Simulation summary

crystal  symmetry  case  theory  average volume per atom [Å³ per atom]  experiment
AlPO4  P21  -  SevenNet-0 (machine-learned potential)  16.3  AlPO4 (P3121): volume = 12.86 Å³/atom (diffraction)
alpha-tetrathiafulvalene (C$_6$H$_4$S$_4$)  P2$_1$/c  -  rVV10  13.6  volume = 14.38 Å³/atom (290 K, diffraction)
PtHfSr$_2$O$_6$  Fm$\bar{3}$m  at 2.5 GPa  MACE-MPA-0 (machine-learned potential)  13.2  -
Sn$_3$GaAg$_2$Ca$_2$  Cm  at 0.5 GPa  DFT-HSE06  23.8  -
dibromogermane  C2/m  -  r2SCAN+rVV10  23.7  -
GaIn$_4$BN$_6$  P3  -  SevenNet-l3i5+D3(BJ) (machine-learned potential)  13.0  -
ordered Al$_2$In$_{0.5}$Ga$_{0.5}$N  P$\bar{6}$m2  -  DFT-HSE06  13.6  -
CuCo$_2$NbTi  Ama2  -  DFT-HSE06  13.4  -
Nb$_6$PbO$_{16}$  Amm2  -  r2SCAN+rVV10  12.9  -
AgNCO  R3m  -  DFT-PBEsol  14.6  -
InHgPTe  R3m  -  DFT-PBEsol  29.6  -
CuZnHgBSe4  I-4  +1% uniaxial strain along [100]  DFT-PBEsol  20.6  -
FeOsCaP$_2$  I$\bar{4}$m2  -  DFT-PBEsol  15.0  -
monoclinic benzene (C6H6)  P21/c  at 3 GPa  HSE06+D3  7.9  C6H6 (P21/c) at ambient pressure: volume = 8.58 Å³/atom (296 K, diffraction)
CFN  I4mm  at 4 GPa  HSE06+D3  13.2  -
C$_5$FeO$_5$  C2/c  -  rVV10  15.2  volume = 16.01 Å³/atom (diffraction)
IrFeLaSi$_2$  C2  -  DFT-PBEsol  16.5  -
CoPtSi2  Pmc21  -  DFT-r2SCAN  13.2  -
Cr2FeGaN  P4/mmm  -  PET-OMat-S (machine-learned potential)  11.0  -
HfFr$_2$H$_6$  P$\bar{3}$m1  -  DFT-PBEsol  19.2  -
Ga$_4$NAs$_3$  Cm  at 5 GPa  DFT (LDA)  18.2  -
AlCu$_2$Rh$_2$Ti$_3$  Pmm2  +0.8% biaxial strain in the (001) plane  DFT-r2SCAN  14.6  -
Ta3Co7RuAl  P3m1  -  DFT-r2SCAN  13.0  -
Ta2Nb2SiC2  R3m  +1.2% biaxial strain in the (0001) plane  DFT-PBEsol  13.9  -
ordered BeSnP$_{1.5}$As$_{0.5}$  C2  -  PET-OMAD-S (machine-learned potential)  20.1  -
CsLaPbF6  P31c  P3 order with 100% unlike pairs  DFT-HSE06  17.7  -
Mg$_5$Hg$_2$S$_4$Se$_3$  R3m  -  PET-MAD-S 1.6+D3(BJ) (machine-learned potential)  24.8  -
Co$_2$Mo$_3$Fe$_9$  Amm2  -  DFT-PBEsol  11.8  -
GaCd$_2$AgSe$_4$  Cm  -1% biaxial strain in the (010) plane  SevenNet-0+D3(BJ) (machine-learned potential)  26.6  -
hexagonal lanthanum oxysulphide  P$\bar{3}$m1  -  DFT-PBEsol  19.2  volume = 19.70 Å³/atom (diffraction)
W$_4$Nb$_2$TaNi  C2/m  -  DFT-r2SCAN  16.1  -
C$_{13}$H$_6$S$_{12}$  P$\bar{1}$  -  rVV10  15.0  volume = 15.35 Å³/atom (150 K, diffraction)